Simulation summary

niobium; r2SCAN; resistivity ρ at 300 K 19.2 μΩ·cm; vs experiment: resistivity 14.6 μΩ cm (bcc)
AlB2-type niobium diboride (P6/mmm, no. 191), uniaxial [11-20] strain of +2%, laterally clamped; PBEsol; resistivity ρ at 300 K 9.3 μΩ·cm; vs experiment: unstrained NbB2 (C32, hexagonal, P6/mmm): resistivity 12 μΩ cm
NiAs-type CuSn (P6_3/mmc, no. 194), uniaxial [0001] strain of +2%; PBEsol; resistivity ρ at 300 K 5.7 μΩ·cm
MoZr3N4 (P-6m2, no. 187); PBEsol; resistivity ρ at 300 K 113.2 μΩ·cm
Ru5Rh (P-6m2, no. 187); PBEsol; resistivity ρ at 300 K 8.0 μΩ·cm
bct indium, (110)-plane biaxial strain: +0.5%; PBEsol; resistivity ρ at 300 K 7.9 μΩ·cm; vs experiment: unstrained In (I4/mmm): resistivity 8.37 μΩ cm (293 K, handbook value)
fluorite-type CoSi2 (Fm-3m), -0.75% uniaxial strain along [001]; r2SCAN; resistivity ρ at 300 K 8.9 μΩ·cm; vs experiment: unstrained CoSi2 (Fm-3m): resistivity 24 μΩ cm
WVHfC2 (R3m, no. 160); PBEsol; resistivity ρ at 300 K 20.3 μΩ·cm
C15 YIr2 (Fd-3m); r2SCAN; resistivity ρ at 300 K 74.3 μΩ·cm
Ti2CGe MAX phase (P63/mmc), at 12 GPa; PBEsol; resistivity ρ at 300 K 12.1 μΩ·cm; vs experiment: Ti2CGe (211 MAX phase, P63/mmc) at ambient pressure: resistivity 30 μΩ cm (300 K)
AlB2-type YB2 (P6/mmm), -3.6% biaxial strain in the (0001) plane; r2SCAN; resistivity ρ at 300 K 12.7 μΩ·cm; vs experiment: unstrained YB2 (P6/mmm): resistivity 39 μΩ cm (300 K)
CsCl-type ruthenium aluminide, (111)-plane biaxial strain: -1.5%; PBEsol; resistivity ρ at 300 K 6.4 μΩ·cm; vs experiment: unstrained RuAl (Pm-3m): resistivity 14.3 μΩ cm (polycrystal, 300 K, van der Pauw)
kotulskite (palladium monotelluride); PBEsol; resistivity ρ at 300 K 21.6 μΩ·cm; vs experiment: resistivity 61.7 μΩ cm (NiAs-type hexagonal, single crystal, 300 K, four-probe resistivity)
alpha-Ta2C (P-3m1), +3% uniaxial strain along [0001]; PBEsol; resistivity ρ at 300 K 15.9 μΩ·cm; vs experiment: unstrained Ta2C (P-3m1): resistivity 49 μΩ cm (293 K)
ZrHf3N4 (Pm-3m); r2SCAN; resistivity ρ at 300 K 15.3 μΩ·cm
B2 OsTi (Pm-3m, no. 221); PBEsol; resistivity ρ at 300 K 4.0 μΩ·cm